Compound	Space group	System	Functional	Remark	Result	observed
Fe4Co3Pt	P4/mmm	-	MACE-MPA-0 (machine-learned potential)	-	shear modulus (Hill average) 74.14 GPa; Young's modulus (Hill average) 198.4 GPa; elastic constant C11 273.9 GPa; elastic constant C12 136.2 GPa; elastic constant C13 194.0 GPa; elastic constant C33 245.1 GPa	-
IrNbS<sub>4</sub>	-	sheet	rSCAN	-	computed band gap 0.31 eV	-
L10 NiCu	No. 123	-2.4% biaxial (001) strain at constant perpendicular cell length	LDA	without LO-TO splitting	highest zone-center phonon frequency 328 cm-1	-
Mn<sub>2</sub>PtNi	No. 47	-	r2SCAN	-	net magnetic moment 2.27 μB/atom	-
SnBi<sub>2</sub>Te<sub>4</sub>	-	sheet	PET-OMat-S (machine-learned potential)	without LO-TO splitting	highest zone-center phonon frequency 138 cm-1	-
PbSnI<sub>4</sub>	-	sheet	PBE	-	computed band gap 2.11 eV	-
HfZr<sub>2</sub>TiO<sub>8</sub>	No. 3	+0.75% shear deformation between [010] and [001]	MACE-MPA-0 (machine-learned potential)	-	energy relative to the unstrained cell 0.095 meV/atom; shear stress 0.296 GPa	-
InGaSb<sub>2</sub>	No. 156	at a pressure of 1 GPa	LDA	-	lowest optical phonon at the zone centre (negative if imaginary) 30.54 cm⁻¹	-
Ti2SeS	P-6m2	-	PBE	-	formation energy -1.26 eV/atom	-
PtNi<sub>3</sub>Si<sub>4</sub>	No. 6	-1.5% biaxial (001) strain at constant perpendicular cell length	revPBE	-	computed band gap 0.00 eV	-
CoAgCu	P3m1	+1.5% shear strain between [11-20] and [0001]	PBEsol	-	computed band gap 0.00 eV	-
In<sub>4</sub>Ga<sub>2</sub>As<sub>3</sub>Sb<sub>3</sub>	No. 5	-1.2% uniaxial deformation along [001]	PBEsol	-	volume 29.1 Å³/atom	-
Mg<sub>2</sub>ZrSnO<sub>6</sub>	No. 123	-	HSE06@PBE	-	computed band gap 2.47 eV	-
InGaN<sub>2</sub>	No. 122	-	PBEsol	-	computed smallest direct gap 0.448 eV	In0.5Ga0.5N (alloy, wurtzite, P63mc): band gap 1.75 eV (film, 295 K, optical absorption)
Co2OS	P-6m2	at 10 GPa	PBEsol	-	lattice constant a 2.982 Å; lattice constant c 4.976 Å; density 7.192 g/cm³; mean distance to the nearest neighbour 2.122 Å	-
Sc<sub>6</sub>MgCdC<sub>2</sub>	No. 225	+1.5% (001) biaxial strain	r2SCAN	-	density of states within about 0.2 eV of the Fermi level 1.057 states/eV per atom	-
SnSi<sub>3</sub>O<sub>8</sub>	No. 65	-	PBEsol	-	lowest optical phonon at the zone centre (negative if imaginary) 172.9 cm⁻¹	-
MgCoF<sub>4</sub>	No. 65	-	PET-OMat-S (machine-learned potential)	-	lowest optical phonon at the zone centre (negative if imaginary) 38.96 cm⁻¹	-
KCrH3	Pm-3m	-	PBEsol	-	net magnetic moment 0.80 μB/atom	-
Zr<sub>4</sub>PtZn	No. 12	+3% uniaxial deformation along [100]	PBEsol	-	lattice constant a 11.66 Å; lattice constant b 3.267 Å; lattice constant c 6.457 Å; density 8.789 g/cm³; mean distance to the nearest neighbour 2.879 Å; shortest distance from Zr to its first shell of neighbours 2.869 Å	-
zinc-blende ZnS	F-43m	+1.6% biaxial strain in the (001) plane	PBEsol	-	lowest optical phonon at the zone centre (negative if imaginary) 271.4 cm⁻¹; mean electronic relative permittivity 6.080; long-wavelength refractive index (mean over directions) 2.466	unstrained ZnS (F-43m): electronic permittivity 5.13; unstrained ZnS (cubic, F-43m): refractive index 2.3 (at 1060 nm, 298 K)
La3PbC	Pm-3m	-	PET-MAD-S 1.6 (machine-learned potential)	-	longitudinal speed of sound in a polycrystal 3.965 km/s; transverse speed of sound in a polycrystal 2.301 km/s; elastic Debye temperature 249.9 K	-
α-bismuth(I) iodide	-	initialized in form 2 of C2/m	MACE-MPA-0 (machine-learned potential)	doubtful: it includes the strain energy of another functional's geometry	energy relative to the C2/m (form 1) structure 3.56 meV/atom	-
TaNSe	No. 14	+1.6% uniaxial deformation along [010]	PBEsol	-	volume 14.4 Å³/atom	-
WMo<sub>3</sub>S<sub>4</sub>Te<sub>4</sub>	No. 6	+0.5% (001) biaxial strain	r²SCAN+D3(BJ)	-	longest distance from W to its first shell of neighbours 2.835 Å; strain normal to the (001) plane -0.545 %	-
Sr<sub>2</sub>HfTiO<sub>6</sub>	No. 225	-	PBE	-	lattice constant a 8.076 Å; density 6.275 g/cm³; mean distance to the nearest neighbour 2.157 Å	-
zirconium titanate	No. 115	-	WC	-	volume 10.4 Å³/atom	-
Ru<sub>4</sub>SiPd	No. 187	-	PBE	-	density of states within about 0.2 eV of the Fermi level 1.342 states/eV per atom; spin polarisation near the Fermi level 5.70 %; largest spin moment on one atom 0.654 μB	-
InGa<sub>2</sub>Al<sub>3</sub>As<sub>6</sub>	No. 8	-	PBE0@PBE	-	computed smallest direct gap 2.321 eV	-
AgAl	No. 166	+2.4% uniaxial deformation along [0001]	PBE	-	mean transverse strain -0.697 %	-
vacancy-ordered double perovskite cesium hexaiodoplatinate(IV)	-	-	HSE06@PBE	-	computed smallest direct gap 1.300 eV	optical gap 1.3 eV (powder, UV-vis-NIR with integrating sphere)
LaYCo<sub>4</sub>Au<sub>4</sub>As<sub>4</sub>	No. 6	-	PBE	-	net magnetic moment 0.10 μB/atom	-